Simulation summary

WMoTe4, sheet / PBEsol / ionization energy 4.82 eV
Na3SbS4 (I-43m), (001) surface, 10.7 Å film / PBEsol / ionization energy 6.20 eV
SnGe2O6 (C2/c), (001) surface, 7.9 Å film / LAK / ionization energy 7.50 eV
cuprite (Cu2O), (1 1 1)-oriented surface, film thickness 5.0 Å / HSE06 / ionization energy 6.10 eV; vs expt.: ionisation energy = 5.78 eV ((111) face, 90 K, 6 eV laser photoemission)
InGaO3 (R-3), (0001) surface, 14.3 Å film / PBE / ionization energy 6.11 eV
half-Heusler ZnLiN(1 1 0) slab, film thickness 10.4 Å / MS2 / ionization energy 3.76 eV
ordered AlTe0.25Se0.375S0.375 (Cm), atomically thin sheet, 2-layer slab / rev-vdW-DF2 (remark: doubtful) / ionization energy 5.30 eV
θ-Al2O3(1 0 0) slab (C2/m), film thickness 5.8 Å / HSE06@PBE / ionization energy 8.37 eV